Calculated properties

- wurtzite BeO (space group P6_3mc, hexagonal), uniaxial [1-100] strain of +2%: DFT (PBEsol) static dielectric constant 7 [experimental value: unstrained BeO (P63mc): static permittivity 6.8 (ceramic, at 1 MHz)]
- GaAl3As2BiSb (space group Cm): LAK calculated band gap 0.7 eV
- PtNiV10 (space group P-1, triclinic): MACE-MPA-0 (machine-learned potential) bulk modulus 206 GPa
- AlGaSbBi (space group I212121): r2SCAN+SOC formation energy -0.1 eV/atom
- InNi5 (space group P-62m, hexagonal): DFT (PBEsol) bulk modulus 184 GPa
- TlPtHfLi (space group F-43m, cubic): HSE06 hybrid DFT volume 17 Å³/atom
- InAg3Sb2 (space group I4/mmm, tetragonal): PET-OMat-S (machine-learned potential) lowest optical phonon at the zone centre (negative if imaginary) -43.30 cm⁻¹
- Ca3Sc4O9 (space group R3): rigid-ion Morse (force field) lowest optical phonon at the zone centre (negative if imaginary) 142.2 cm⁻¹
- Co2Ni3Cu (space group P4/mmm): HSE06 hybrid DFT volume 11 Å³/atom
- InAl2Fe2Mn (space group I4/mmm, tetragonal): HSE12 (remark: doubtful: the cell isn't fully relaxed) volume 16 Å³/atom
- γ′-Co3Ti, (111)-plane biaxial strain: -2.4%: DFT (PBEsol) volume 11 Å³/atom [experimental value: unstrained Co3Ti (Pm-3m): volume 11.80 Å³/atom (diffraction)]
- MgAgAs-type PtTiGe, (110)-plane biaxial strain: -1.5%: DFT (PBEsol) energy relative to the unstrained cell 7.151 meV/atom, mean in-plane stress, positive in tension -4.537 GPa
- Ag3PS4 (space group I-42m, tetragonal): HISS calculated band gap 2.7 eV [experimental value: Ag3PS4 (Pmn21): band gap 2.43 eV (powder, diffuse reflectance)]
- Al3Ta2 (space group P4/m, tetragonal): HISS+SOC calculated band gap 0.0 eV
- Al2ZnCr (space group I-4m2, tetragonal), same cell size and shape as WZnAl2: WC magnetic moment 0.0 μB/atom
- RhSi2 (space group Fm-3m, cubic): DFT (PBEsol) elastic constant C44 31.43 GPa, Poisson's ratio (Hill average) 0.444, longitudinal speed of sound in a polycrystal 5.820 km/s, transverse speed of sound in a polycrystal 1.848 km/s, elastic Debye temperature 254.5 K
- HgAg2SiTe2Se2 (space group Pc, monoclinic): r2SCAN meta-GGA bulk modulus 40 GPa
- NiMnSi4 (space group P4/mmm, tetragonal): r2SCAN meta-GGA density 4.886 g/cm³, mean distance to the nearest neighbour 2.360 Å, lattice constant a 2.753 Å, lattice constant c 10.13 Å, mean distance from the Ni site to its 8 nearest neighbours 2.394 Å
- Ag3MnS4 (space group I-42m, tetragonal): DFT (PBEsol) density of states within about 0.4 eV of the Fermi level 0.379 states/eV per atom, spin polarisation near the Fermi level 53.14 %, shear modulus (Hill average) 10.86 GPa, Young's modulus (Hill average) 31.01 GPa, elastic constant C11 88.05 GPa, elastic constant C12 70.21 GPa
- ReMoTiS6 (space group Cm, monoclinic), under an applied pressure of 1.5 GPa: BEEF-vdW volume 18 Å³/atom
- SiF4 (space group I-43m, cubic), under an applied pressure of 2 GPa: TASK calculated smallest direct gap 12.52 eV
- BaB2GeO6 (space group R-3, rhombohedral): HSE06+BSE binding energy of the lowest direct exciton 1.039 eV, refractive index at 589 nm with excitons 1.855
- Ni2TaZr3 (space group Fmm2, orthorhombic): DFT (PBEsol) lowest optical phonon at the zone centre (negative if imaginary) 106.1 cm⁻¹, electron-phonon coupling constant λ 0.466, electrons' mean free path at 300 K 3.175 nm
- As (space group R-3m, rhombohedral): r2SCAN meta-GGA calculated band gap 1.6 eV [experimental value: As (amorphous): band gap 1.18 eV (300 K)]
- HgNaCsF6 (space group P312, trigonal): HSE06 hybrid DFT calculated band gap 0.0 eV
- RhIr2Fe (space group I-4m2, tetragonal), under an applied pressure of 2 GPa: HSE06 hybrid DFT calculated band gap 0.0 eV
- TaNi (space group P4/nmm, tetragonal): WC density of states within about 0.2 eV of the Fermi level 0.540 states/eV per atom, mean Fermi velocity 4.217 10⁵ m/s
- CdMgSSe (space group P3m1, trigonal), (0001)-plane biaxial strain: +2%: DFT (PBEsol) lowest optical phonon at the zone centre (negative if imaginary) 28.05 cm⁻¹
- YLa3O (space group Pm-3m, cubic): DFT (PBEsol) volume 26 Å³/atom
- In3CuP2Se2 (space group P-4m2, tetragonal): DFT (PBEsol) (remark: doubtful: differences from other cells or methods may come from unequal k-meshes, smearings or other settings) mean lattice thermal conductivity at 300 K 12.35 W/(m K), lattice thermal conductivity across the c axis at 300 K 13.83 W/(m K), lattice thermal conductivity along the c axis at 300 K 9.387 W/(m K), mean lattice thermal conductivity at 300 K with a single isotope of each element 12.43 W/(m K)
- MgZn2O3 (space group P3m1), at 15 GPa: r2SCAN meta-GGA lattice constant a 3.137 Å, lattice constant c 7.640 Å, density 5.178 g/cm³, mean distance to the nearest neighbour 1.913 Å, shortest distance from O to its first shell of neighbours 1.904 Å, longest distance from O to its first shell of neighbours 1.925 Å
- GaCu4Fe3 (space group P4/mmm, tetragonal): HISS (remark: doubtful: the cell isn't fully relaxed) calculated band gap 0.0 eV